HfNb2Si2C5 (R3m), -1.5% biaxial strain in the (0001) plane; r2SCAN; density of electronic states g(E) within roughly 0.2 eV on either side of the Fermi level 0.358 states/eV per atom; energy difference ΔE with respect to the unstrained lattice 7.197 meV/atom; average in-plane stress (tensile positive) -5.929 GPa
Y2NiO4 (I4/mmm); GAM; mean atomic volume 12 Å³/atom
C8H18N2Te4 (C2/m), at 2 GPa; HSE06+D3(BJ) (remark: without LO-TO splitting); top zone-centre optical mode 3175 cm^-1
TaWV2C4 (C2/m); r2SCAN (remark: doubtful: the average over energy may be far from the value at the Fermi level itself, and can even change the other way); density of electronic states g(E) within roughly 0.2 eV on either side of the Fermi level 0.423 states/eV per atom
A15 Cr3Ir, at 5 GPa; LDA; calculated energy gap 0.0 eV [experiment: Cr3Ir (Pm-3n) at ambient pressure: band gap 0 eV (a metal, no gap)]
stannite Cu2CdSiTe4, +2.4% biaxial strain in the (110) plane; HSE06; mean atomic volume 29 Å³/atom
PtSeTe (C2/m); r2SCAN+rVV10; mean atomic volume 23 Å³/atom
C14H8Fe2N6O4S4 (P-1), at 6 GPa; r2SCAN+D3(BJ); magnetic moment per atom 0.1 Bohr magnetons per atom
Nb3VAu2 (C2/m); MS-B86bl; density of electronic states g(E) within roughly 0.4 eV on either side of the Fermi level 0.709 states/eV per atom
Rb2Ag2SnSe4 (C222); LDA; calculated energy gap 0.7 eV
Na2H11PO8 (Pmn21), +3% uniaxial strain along [100]; r2SCAN+D3(BJ); mean atomic volume 9 Å³/atom [experiment: unstrained Na2H11PO8 (Pmn21): volume 9.40 Å³/atom (diffraction)]
AlB2N3 (Cm); LDA (remark: doubtful); hole effective mass (harmonic mean over directions) 1.061 m_e